Calculated properties

At the r²SCAN level, As substituting for Te (site 4 of 6) in MgCdTe2 in P3m1 (1 in 18) (remark: doubtful: the cells may be in different spin or electronic states, so their differences needn't come from the stated change) shows a calculated width of the largest electronic gap close to EF of 1.558 eV.

At the PBE+D3(BJ) level, a nanosheet of MoReS2Se2 in Cm, No. 8 (number of layers: 1) shows a formation energy of -0.46 eV per atom.

At the GGA-PBEsol level, TiGaAl in I41md, No. 109 shows an a-axis length of 3.897 Å and a unit-cell parameter c of 24.12 Å.

At the r2SCAN+D3(BJ)-ATM level, a neutral Ga-on-In antisite (Ga_In) (site 2 of 2) in ScIn2GaO6 in R3, No. 146 (40-site supercell) shows a calculated width of the largest electronic gap close to EF of 3.079 eV and a calculated energy of the lowest unoccupied state relative to the highest occupied state of 3.079 eV.

According to PET-OMAD-S (machine-learned potential), Pt2InAs in Pmn21, No. 31 (remark: without LO-TO splitting) has a maximum zone-center phonon frequency (no LO-TO splitting) of 237 cm-1.

According to GGA-PBE, the (001) MnP-type rhodium germanide surface (6.5-Å-thick slab) has a work function Φ of 4.64 eV.

According to RPBE, LiAuO in I4/mmm, No. 139 has a calculated width of the largest electronic gap close to EF of 0.894 eV and a calculated energy of the lowest unoccupied state relative to the highest occupied state of 0.894 eV.

At the GGA-PBE level, the (100) GeSc2Te4 surface in I-4m2, No. 119 (8.9-Å-thick slab) shows a surface formation energy of 0.25 J/m2.

According to LAK, vanadium replacing Hf (site 2 of 2) in ordered Hf0.75Zr0.25O2 in I-42m, No. 121 (1-in-6 replacement) has a calculated width of the largest electronic gap close to EF of 1.716 eV and a calculated energy of the lowest unoccupied state relative to the highest occupied state of 0.765 eV.

At the SevenNet-l3i5 (machine-learned potential) level, ordered Sn0.5Si0.5O2 in P2, No. 3 shows a formation energy of -2.03 eV per atom.

According to GGA-PBE, Al3InN4 in P3m1 has a formation energy of -0.89 eV per atom.

According to PET-OMAD-S (machine-learned potential), CsPbICl2 in P4/mmm, No. 123 has a VRH shear modulus G of 6.56 GPa, a Hill-averaged Young's modulus of 17.78 GPa, a Γ-point frequency of the computational cell's topmost phonon branch of 116.6 cm-1, a ν (Hill average) of 0.355, a polycrystalline longitudinal sound velocity of 2.546 km s⁻¹ and a transverse sound velocity vt of the polycrystalline aggregate of 1.208 km s⁻¹.

At the GGA-PBE level, the (11-20) surface of InAlAsSb in R3m (6.6 Å film) shows a surface formation energy of 0.52 J/m2.

At the GGA-PBE level, the (100) surface of In5P4As in Imm2 (8.5 Å film) shows a surface formation energy of 0.54 J/m2.

At the r²SCAN level, the (100) surface of Mg3SSe2 in I-4m2 (4.1 Å film) (remark: doubtful: it includes the strain energy of another functional's geometry) shows a surface formation energy of 0.49 J/m2.

At the LDA level, the (100) Ga3PSb2 surface in Imm2, No. 44 (4.2-Å-thick slab) (remark: doubtful: it includes the strain energy of another functional's geometry) shows a surface formation energy of 0.60 J/m2.

According to LDA, Ge3Sb2Se3Te3 in Cm, No. 8 (remark: doubtful: it includes the strain energy of another functional's geometry) has a formation energy of -0.08 eV per atom.

According to GGA-PBEsol, TiTaCN in R3m, No. 160 has an electronic DOS in a window of about ±0.2 eV centered on the Fermi energy of 0.326 states/eV per atom and a mean Fermi velocity ⟨vF⟩ of 6.848 10⁵ m/s.

According to LDA, a nanosheet of 1T-platinum diselenide (4 monolayers) has a work function Φ of 5.09 eV.

According to PBE+rVV10L, a neutral P vacancy (V_P) (site 2 of 6) in triclinic ruthenium tetraphosphide (supercell size: 30 atoms, chemical potential limit: P-rich) (remark: doubtful: it includes the strain energy of another functional's geometry) has a ΔEf of 3.00 eV.

When PtSi (Pnma) is measured, the formation enthalpy is -120 kJ/mol (298.15 K). At the SevenNet-l3i5 (machine-learned potential) level, orthorhombic platinum silicide shows a formation energy of -0.68 eV per atom.

According to GGA-PBE, the (001) TiNbN2 surface in I41/amd, No. 141 (4.3-Å-thick slab) has an electronic DOS in a window of about ±0.2 eV centered on the Fermi energy of 0.589 states/eV per atom.

According to MACE-MPA-0 (machine-learned potential), Si5CGe4 in Imm2 (remark: without LO-TO splitting) has a maximum zone-center phonon frequency (no LO-TO splitting) of 518 cm-1.

At the GGA-PBE level, Mo replacing Nb (Mo_Nb) in TiNbRu4Al2 in R-3m, No. 166 (1-in-4 replacement) (remark: doubtful: it includes the strain energy of another functional's geometry) shows a substitution energy E_sub of 0.70 eV.